{"compound": "TaNbN2", "space_group": "Pmm2", "method": "PBE", "volume per atom [Å3/atom]": 10.9}
{"compound": "Cr3Mo3Si2", "space_group": "R32", "system": "+1.5% [0001] uniaxial strain", "method": "PBE", "volume per atom [Å3/atom]": 13.3}
{"compound": "Be2CCaS", "space_group": "P3m1", "system": "(0001) in-plane biaxial strain of +2.4%", "method": "SevenNet-l3i5 (machine-learned potential)", "volume per atom [Å3/atom]": 13.5}
{"compound": "dhcp Pd", "system": "(0001) in-plane biaxial strain of +2%", "method": "MEAM (force field)", "volume per atom [Å3/atom]": 15.0, "experimental value": "unstrained Pd (Fm-3m): volume = 14.71 Å³/atom (diffraction)"}
{"compound": "BrCaCsI2", "space_group": "Pmmm", "system": "(001) in-plane biaxial strain of +1%", "method": "LDA", "volume per atom [Å3/atom]": 37.8}
{"compound": "InSb", "space_group": "Pmmn", "method": "PBE", "volume per atom [Å3/atom]": 28.3, "experimental value": "InSb (F-43m): volume = 34.12 Å³/atom (diffraction)"}
{"compound": "A-type Y2O3", "space_group": "P-3m1", "system": "+1% biaxial strain in the (10-10) plane", "method": "LDA", "volume per atom [Å3/atom]": 13.0, "experimental value": "unstrained Y2O3 (Ia-3): volume = 14.91 Å³/atom (diffraction)"}
{"compound": "Ni7PdSi8", "space_group": "Pm", "system": "(010) in-plane biaxial strain of +0.5%", "method": "MACE-MPA-0 (machine-learned potential)", "volume per atom [Å3/atom]": 12.4}
{"compound": "NbCoCu", "space_group": "Imma", "method": "r2SCAN", "volume per atom [Å3/atom]": 13.3}
{"compound": "ordered HgS0.25Se0.5Te0.25", "space_group": "P3m1", "method": "MACE-MPA-0 (machine-learned potential)", "volume per atom [Å3/atom]": 31.5}
{"compound": "Ba2CoInO5", "space_group": "Imma", "method": "PBE+U", "volume per atom [Å3/atom]": 16.1}
{"compound": "ordered InAl0.5Ga0.5O3", "space_group": "R3", "system": "(0001) in-plane biaxial strain of -1%", "method": "revPBE", "volume per atom [Å3/atom]": 11.2}